Simulation summary

When the Al-Ta-W compound AlTa2W5 [Pm, no. 6] is calculated with MACE-MPA-0 (machine-learned potential) (remark: without LO-TO splitting), the highest zone-center phonon is 268 cm⁻¹.
When orthorhombic TiNiSi [Pnma] (+2.4% shear strain between [010] and [001]) is calculated with TASK, the calculated band gap is 0.00 eV.
We ran SCAN on CaFe2B2 [I4/mmm] (at 2 GPa) and found that its magnetic moment is 0.41 μB per atom.
When MnCoPd2 [C2/m] is calculated with PET-OMat-S (machine-learned potential), the bulk modulus is 139 GPa.
We ran PET-OMat-S (machine-learned potential) on MnFePt2Ni2 [P2] (remark: doubtful) and found that its bulk modulus is 87 GPa.
We ran DFT (PBEsol) on the Co-Cu-In compound Co4CuIn [F-43m, no. 216] and found that its volume is 12.4 Å³ per atom.
When Ag4WO5 (silver tungsten oxide) [I4/m, no. 87] is calculated with PET-OMAD-S (machine-learned potential), the volume is 13.4 Å³ per atom.
When Zn2SiTe4 [I-42m] is calculated with DD-r2SCANH, the calculated smallest direct gap is 2.293 eV.
When PbMgSe2 (lead magnesium selenide) [Pmmn, no. 59] is calculated with HSE06+BSE, the median energy of the optical transitions is 3.088 eV.
Measurements on NbS (P63/mmc) find a volume of 15.42 Å³/atom (diffraction). When NiAs-type NbS [P63/mmc] is calculated with HSEsol, the volume is 14.9 Å³ per atom.
When C2H5O3Re [P21/c, no. 14] is calculated with r2SCAN+D3(BJ), the calculated band gap is 4.05 eV.
When ordered Mg0.25Cd0.25Zn0.5O [R3m, no. 160] (+3% biaxial strain in (11-20), no Poisson relaxation) is calculated with DFT-LDA, the electron effective mass is 0.14 electron masses.
When the Hf-Zr-Ni-Au compound HfZrNi2Au [Cmmm, no. 65] ((001)-plane biaxial strain: +1%) is calculated with DFT (r2SCAN), the volume is 16.1 Å³ per atom.
When the Nb-Ir compound Nb5Ir7 [Pmm2, no. 25] (under uniaxial strain of -2.4% in the [010] direction) is calculated with DFT (PBEsol), the density of states within about 0.4 eV of the Fermi level is 0.796 states/eV per atom, the energy relative to the unstrained cell is 11.71 meV/atom and the uniaxial stress, positive in tension is -10.36 GPa.
When ErOH [F-43m, no. 216] is calculated with HSEsol (remark: doubtful), the electron effective mass is 4.51 electron masses.
When the Mn-Ni-Al compound MnNi2Al5 [I4/mmm, no. 139] is calculated with MACE-MPA-0 (machine-learned potential), the elastic constant C44 is 76.78 GPa, the Poisson's ratio (Hill average) is 0.278, the longitudinal speed of sound in a polycrystal is 6.338 km/s, the transverse speed of sound in a polycrystal is 3.515 km/s and the elastic Debye temperature is 491.9 K.
When TiV3O8 (titanium vanadium oxide) [Pm, no. 6] is calculated with DFT (r2SCAN), the volume is 15.7 Å³ per atom.
When ZrSnTe4 (zirconium tin telluride) [Cmc21, no. 36] is calculated with rev-vdW-DF2, the formation energy is -0.54 eV per atom.
When TiNb4N5 (titanium niobium nitride) [C2/m, no. 12] (at 12 GPa) is calculated with DFT (r2SCAN), the lattice constant a is 10.23 Å, the lattice constant b is 3.016 Å, the lattice constant c is 7.554 Å, the density is 8.008 g/cm³, the mean distance to the nearest neighbour is 2.127 Å and the shortest distance from Ti to its first shell of neighbours is 2.064 Å.
When cubic strontium hafnate [Pm-3m, no. 221] (Pmmm initial structure) is calculated with SevenNet-0 (machine-learned potential), the energy relative to the Pm-3m structure is 0.00 meV/atom.
We ran DFT-LDA on C10H12O8 [P-1, no. 2] and found that its calculated band gap is 2.92 eV.
We ran hybrid DFT (HSE06) on Cs2SnCl4I2 [I4/mmm, no. 139] and found that its volume is 38.3 Å³ per atom.
When Ba2CaRuSe6 [I4/m] (-2.4% biaxial strain in the (001) plane) is calculated with DFT (r2SCAN), the volume is 26.7 Å³ per atom.
When Rh7Si (rhodium silicide) [Fm-3m, no. 225] is calculated with PBEsol+DMFT, the calculated band gap is 0.00 eV.